First-principles data

## cubic LaAlO$_3$ (space group Pm$\bar{3}$m), +0.5% (001) biaxial strain
LAK results
volume per atom: 11 Å³ per atom
measured: unstrained LaAlO3 (Pm-3m): volume 11.08 Å³/atom (diffraction)

## BiScO3 (space group R3c), -1.5% biaxial strain in the (0001) plane
mBJ results
electron band mass: 0.72 m_e

## C15 CaAl2 (space group Fd-3m)
r2SCAN results
lattice constant a: 7.985 Å
mass density: 2.454 g/cc
mean nearest-neighbour (NN) spacing: 2.986 Å
measured: a = 8.06 Å (cF24), density 2.405 g/cm³ (X-ray density)

## trigonal HgCdSSe (space group P3m1)
WC results
theoretical electronic band gap: 0.0 eV

## Li2TaNbO6 (space group C2), -1% uniaxial strain along [001]
PBEsol results
remark: doubtful
hole effective mass (harmonic mean over directions): 1.401 m_e

## GaSb (space group Pa-3), at 2 GPa
LDA results
volume per atom: 25 Å³ per atom

## B2 NiSi (space group Pm-3m)
MACE-MPA-0 (machine-learned potential) results
bulk modulus B: 168 GPa
measured: NiSi (Pnma): bulk modulus 165 GPa (powder, 300 K, synchrotron X-ray diffraction in a diamond anvil cell)

## rhombohedral Co$_3$Pd (space group R$\bar{3}$m), -1% (0001) biaxial strain
PBEsol results
net magnetic moment μ: 1.3 Bohr magnetons per atom

## orthorhombic HfGeTiO$_6$ (space group Imm2)
PBEsol results
volume per atom: 10 Å³ per atom

## GeSi3O8 (space group P-4), +1.5% biaxial strain in the (001) plane, other dimensions held
HSE06@PBE results
theoretical minimum vertical band gap: 7.116 eV

## MnPtFe6 (space group P4/mmm)
PBEsol results
remark: doubtful
E$_f$: 0.0 eV atom⁻¹

## MgBr2 (space group P63/mmc)
PBEsol results
bulk modulus B: 30 GPa

## MgGe2WO5 (space group P3m1)
rVV10 results
E$_f$: -1.5 eV atom⁻¹

## rocksalt HfN (space group Fm$\bar{3}$m)
PBE results
remark: without LO-TO splitting
ω$_{max}$(Γ): 479 cm^-1

## ScMn6Sn6 (space group P6/mmm), spins ferromagnetic
optB86b-vdW results
theoretical electronic band gap: 0.0 eV

## In4P2NSb (space group R3m), +1% biaxial strain in the (0001) plane, other dimensions held
r2SCAN results
mean nearest-neighbour (NN) spacing: 2.456 Å
d$_{min}$(P–first shell): 2.519 Å
distance from phosphorus to the furthest atom in its first coordination sphere: 2.594 Å

## KScHf2O6 (space group P4/mmm)
r2SCAN results
hole effective mass (harmonic mean over directions): 1.293 m_e

## orthorhombic Co$_3$NiSi$_8$ (space group Pmmm), +3% (001) biaxial strain
PET-OMAD-S (machine-learned potential) results
volume per atom: 13 Å³ per atom

## orthorhombic Cd$_2$ZnF$_6$ (space group Immm)
rev-vdW-DF2 results
volume per atom: 12 Å³ per atom

## trigonal Sn$_5$S$_7$Se$_3$ (space group P3m1), P3m1 site ordering, fraction of unlike pairs = 10%
PBE+D3(BJ) results
ΔE relative to the P3m1 ordered structure (30% unlike pairs): -1.231 meV/atom

## CrCl$_3$, two-dimensional structure
PBE results
electron affinity χ: 4.9 eV

## cubic LaTe (space group Fm$\bar{3}$m), fixed LaSe cell
WC results
density of states within about 0.2 eV of the Fermi energy: 0.523 states/eV per atom
Fermi-surface average of v$_F$: 8.367 10⁵ m/s

## orthorhombic Fe$_4$PtPdNi$_2$ (space group Pmm2)
PET-OMat-S (machine-learned potential) results
bulk modulus B: 148 GPa

## tetragonal In$_3$GaTe$_4$ (space group I422), +3% (001) biaxial strain
r2SCAN results
energy relative to the unstrained structure: 7.166 meV/atom
mean in-plane normal stress in the tension-positive convention: 1.155 GPa